First-principles data

## FeCo4 (110) (I4/mmm), d_slab = 6.9 Å
DFT (PBEsol) results
net magnetic moment: 1.90 μB/atom

## CsKHI (P4mm), Se-on-I substitution (Se(I)), 1 of 8 replaced
DFT-LDA results
net spin moment of the cell: 1 μB
largest spin moment on one atom: 0.109 μB

## AgCuPdSn (Pmn21)
DFT (PBE) results
remark: doubtful: it includes the strain energy of another functional's geometry
formation energy: -0.15 eV/atom

## Nb2CN (10-10) (R-3m), d_slab = 4.5 Å
DFT-LDA results
density of states within about 0.2 eV of the Fermi level: 0.642 states/eV per atom

## HfZr2TiSi4 (Pm), neutral vacancy on the Si sublattice (V(Si)) (site 1 of 4), 32-atom supercell, elemental reference states
DFT (PBE) results
formation energy: 2.65 eV

## Si3CO8 (C2), Al-on-Si substitution (Al(Si)) (site 2 of 2), 1 of 12 replaced
DFT (PBEsol) results
substitution energy: 2.23 eV

## SiGe (110) (C2/c), 9.9 Å slab, dangling bonds saturated with H
r2SCAN meta-GGA results
ionization energy: 4.92 eV

## GeSc2SeTe3 (010) (Imm2), d_slab = 8.7 Å
HSE06 hybrid DFT results
computed band gap: 0.87 eV

## GeSiO4 (010) (Cmmm), d_slab = 6.1 Å
DFT-LDA results
remark: doubtful: it includes the strain energy of another functional's geometry
surface energy: 1.24 J/m2

## Mg6SnAs (Amm2), neutral Mg vacancy (next to 10 Mg and 2 Sn), 32-atom cell, from the pure elements
DFT-LDA results
formation energy: 0.40 eV

## WMo2Si6 (001) (C222), d_slab = 13.2 Å
r2SCAN meta-GGA results
mean distance to the nearest neighbour: 2.505 Å
distance between the film's outermost nuclei: 11.06 Å
shortest distance between two atoms: 2.430 Å

## HfTiVN3 (P3m1)
r2SCAN meta-GGA results
lattice constant a: 3.067 Å
lattice constant c: 7.336 Å

## half-Heusler YAuSn (F-43m), neutral vacancy on the Au sublattice (V(Au)), 24-atom supercell
r2SCAN meta-GGA results
mean outward shift of the defect site's first shell of neighbours: -0.115 Å
largest shift of a host atom: 0.238 Å

## WSSe (P-6m2), neutral S self-interstitial (S(i)), 24-atom supercell
PBE0 results
computed widest gap near the Fermi level: 1.784 eV
computed gap between filled and empty levels: 1.784 eV
expt.: WSSe (P3m1): optical gap 1.84 eV (film, 1 layer, photoluminescence band centre)

## MoPb2 (P3112)
DFT (PBEsol) results
lattice constant a: 5.440 Å
lattice constant c: 7.564 Å

## Ti2NbCN2 (001) (Immm), d_slab = 9.1 Å
DFT (PBEsol) results
mean distance to the nearest neighbour: 2.084 Å
distance between the film's outermost nuclei: 7.561 Å
shortest distance between two atoms: 2.022 Å

## hexagonal sodium antimonide (10-10), d_slab = 9.3 Å
DFT-LDA results
remark: doubtful: it includes the strain energy of another functional's geometry
surface energy: 0.66 J/m2

## SnPtS2Se2 (P2/m), free-standing 2D crystal, 2L
rev-vdW-DF2 results
cleavage energy: 0.31 J/m2

## PdNiSi2 (010) (Pmc21), d_slab = 5.8 Å
DFT (PBEsol) results
mean distance to the nearest neighbour: 2.326 Å
distance between the film's outermost nuclei: 4.711 Å
shortest distance between two atoms: 2.292 Å

## Mg5Se2Te3 (100) (C2/m), d_slab = 9.2 Å
r2SCAN meta-GGA results
surface energy: 0.35 J/m2

## Mg2TiGeO6 (R3), Bi-on-Ti substitution (Bi(Ti)), 1 of 4 replaced
r2SCAN meta-GGA results
remark: doubtful: it includes the strain energy of another functional's geometry
substitution energy: 7.99 eV

## W3Ag2 (Fmmm)
EAM (force field) results
volume: 16.8 Å³/atom

## WMoS2Se2 (P3m1), P-on-S substitution (P(S)) (next to 3 Mo), biaxial ε∥ = -1.5% on (0001), doping level 1/8
PET-OMat-S+D3(BJ) (machine-learned potential) results
substitution energy: 1.50 eV

## Ta4Co2N (Fd-3m), neutral B interstitial, 28-atom cell
vdW-DF-cx results
density of states within about 0.4 eV of the Fermi level: 0.926 states/eV per atom
spin polarisation near the Fermi level: -7.71 %
net spin moment of the cell: 4.043 μB
largest spin moment on one atom: 0.595 μB

## ZnHgSTe (P3m1), (11-20) surface, 4.3 Å film
r2SCAN meta-GGA results
ionization energy: 5.97 eV

## A15 Mo3Al, neutral Al-on-Mo antisite defect (Al(Mo)), supercell of 32 atoms, under aluminum-rich conditions
DFT (PBE) results
formation energy: 0.53 eV

## InGaAl4N6 (Pm)
DFT (PBE) results
energy of mixing from GaAl2N3 and InAl2N3 in the Pm structure: 10.59 meV/atom

## delafossite CuRhO2 (10-10) (R-3m), d_slab = 4.5 Å
DFT (PBE) results
surface energy: 0.94 J/m2

## TiNbO4 (Cmmm), (010) surface, 6.8 Å film
DFT (PBE) results
surface energy: 0.46 J/m2

## Hf3Zr2N5 (C2/m), neutral vacancy on the N sublattice (V(N)) (site 1 of 3), 30-atom supercell, elemental reference states
MACE-MPA-0 (machine-learned potential) results
formation energy: 3.13 eV

## Ga4Sc3AlO12 (P1)
MACE-MPA-0 (machine-learned potential) results
shear modulus (Hill average): 57.49 GPa
Young's modulus (Hill average): 151.7 GPa
highest zone-centre vibration of the computed cell: 715.8 cm⁻¹
energy of mixing from GaAlO3 and GaScO3 in the Cm structure: -20.19 meV/atom
Poisson's ratio (Hill average): 0.320
longitudinal speed of sound in a polycrystal: 6.942 km/s

## KNi2Se2 (I4/mmm)
DFT-LDA results
density of states within about 0.4 eV of the Fermi level: 1.127 states/eV per atom